Au3AgBi2In2 (Cm) was studied in hybrid DFT (HSE06) (remark: doubtful: it includes the strain energy of another functional's geometry), where its heat of formation equals -0.01 eV/atom. Within TASK, Cs₂TlAlCl₆ (Fm-3m) is found to have a calculated VBM–CBM gap of 5.76 eV. PtSeS (Pm) (ordered, space group Pm, 50% unlike pairs) was studied in HSE06+D3, where its ρ equals 8.290 g cm⁻³, its average distance from each atom to its closest neighbor equals 2.412 Å, its a equals 6.248 Å, its b-axis length equals 3.606 Å, its c-axis lattice parameter equals 11.09 Å and its conventional unit-cell parameter β equals 101.0 degrees. Nb3Al (P4/mmm) was studied in hybrid DFT (HSE06), where its calculated VBM–CBM gap equals 0.00 eV. In experiments on Nb3Al (Pm-3n), the band gap is 0 eV (a metal, no gap). Within DFT (PBEsol), MgScTi₄Co₆ (I4/mmm) is found to have an a of 4.175 Å, a c-axis lattice parameter of 18.10 Å, a ρ of 6.466 g cm⁻³, an average distance from each atom to its closest neighbor of 2.511 Å, a shortest Co–X distance (X in the first shell) of 2.442 Å and a longest center-to-vertex distance in the Co coordination polyhedron of 2.952 Å. Zr₂Ir₂GaAl (P-6m2) was studied in PET-OMAD-S (machine-learned potential), where its C44 equals 17.26 GPa, its Hill-averaged Poisson ratio equals 0.415, its speed of sound (longitudinal, polycrystalline) equals 4.030 km/s, its transverse sound velocity v_t of the polycrystalline aggregate equals 1.533 km/s and its θ_D from the mean sound velocity equals 203.0 K. Within DFT (LDA), NiTe₂ (nickel ditelluride) (P6₃/mmc) is found to have a calculated VBM–CBM gap of 0.00 eV. In the lab, NiTe2 (P-3m1) shows a band gap of 0 eV (a metal, no gap). Within MEAM (force field), Ni₇Al (Fm-3m) is found to have a speed of sound (longitudinal, polycrystalline) of 5.766 km/s, a transverse sound velocity v_t of the polycrystalline aggregate of 2.838 km/s and a θ_D from the mean sound velocity of 423.3 K. CaCo₂Ge₂ (I4/mmm) was studied in DFT (r2SCAN), where its ρ equals 6.324 g cm⁻³, its average distance from each atom to its closest neighbor equals 2.468 Å, its a equals 3.935 Å, its c-axis lattice parameter equals 10.28 Å and its mean bond length between the Ge site and its 4 nearest neighbours equals 2.310 Å. Measurements on it find a = 4, c = 10.33 Å. Within DFT (LDA), Fe₃Pt (Immm) is found to have a D(E) averaged from about 0.2 eV below to about 0.2 eV above E_F of 0.826 states/eV per atom, an average v_F of 3.266 10⁵ m/s, an electron spin polarization in an energy window around E_F of -48.20 % and a max. atomic spin moment m_s of 2.669 μB. In the lab, Fe3Pt (Cu3Au type, Pm-3m) shows an ordered moment of 2.7 μB (for Fe, 4.2 K, atomically ordered). Within DFT (PBEsol), NaCaLuH₆ (P-6) (+1.6% (11-20) biaxial strain, out-of-plane dimension fixed) (remark: doubtful) is found to have a m_h* (harmonic average over directions) of 1.240 m0. FePd₈ (I4/mmm) (in the FeAu₈ lattice) was studied in DFT (PBEsol), where its D(E) averaged from about 0.2 eV below to about 0.2 eV above E_F equals 1.152 states/eV per atom, its electron spin polarization in an energy window around E_F equals -32.23 % and its max. atomic spin moment m_s equals 3.408 μB. Within vdW-DF-C09, Ag₅SbSe₄ (C2/m) (remark: doubtful: it includes the strain energy of another functional's geometry) is found to have a heat of formation of 0.03 eV/atom. Mg₄Ce₂PtCu (Amm2) (sheared by +2.25% between the [100] and [010] axes) was studied in mBEEF, where its net magnetization equals 0.32 μ_B/atom. Within DFT (r2SCAN), LaY₂Co₄Ga₂ (C2/m) (+2.25% [001] uniaxial strain, lateral dimensions fixed) is found to have a net magnetization of 0.58 μ_B/atom. AgInTeSe (Pc) (ordered, space group P1, 50% unlike pairs) was studied in hybrid DFT (HSE06), where its ρ equals 5.717 g cm⁻³, its average distance from each atom to its closest neighbor equals 2.676 Å, its a equals 7.639 Å, its b-axis length equals 8.985 Å, its c-axis lattice parameter equals 7.641 Å and its conventional unit-cell parameter β equals 108.0 degrees. Fe₇Ni (Pmmm) was studied in hybrid DFT (HSE06), where its D(E) averaged from about 0.2 eV below to about 0.2 eV above E_F equals 0.365 states/eV per atom, its electron spin polarization in an energy window around E_F equals -34.34 %, its Hill-averaged shear modulus G_H equals 55.32 GPa, its VRH-averaged elastic modulus E equals 146.8 GPa, its max. atomic spin moment m_s equals 3.215 μB and its Hill-averaged Poisson ratio equals 0.327. LaNbO₄ (lanthanum niobate) (I4₁/amd) was studied in DFT (PBEsol), where its electron band mass equals 1.10 m0. Within DFT (PBEsol), CsMg₂Cd₂As₃ (Pmmm) is found to have a calculated minimum vertical band gap of 0.590 eV. Cs2CaZn2S4 (C2/m) (+2% uniaxial strain along [010], other dimensions held) was studied in hybrid DFT (HSE06), where its electron band mass equals 0.29 m0. Within SevenNet-l3i5 (machine-learned potential), La₄NiAg₂Ga (R-3m) is found to have a lowest zone-center optical phonon frequency (negative if imaginary) of -28.14 1/cm. Ti₃MoPb₂ (Cmmm) was studied in SevenNet-l3i5 (machine-learned potential) (remark: without LO-TO splitting), where its ω_max(Γ) equals 249 1/cm. MnNi₆In (P4/mmm) was studied in WC, where its D(E) averaged from about 0.2 eV below to about 0.2 eV above E_F equals 1.136 states/eV per atom, its electron spin polarization in an energy window around E_F equals -0.84 % and its max. atomic spin moment m_s equals 2.847 μB. C₁₈H₈N₄O₂ (P2₁/c) (under 2 GPa pressure) was studied in rVV10, where its calculated VBM–CBM gap equals 1.09 eV.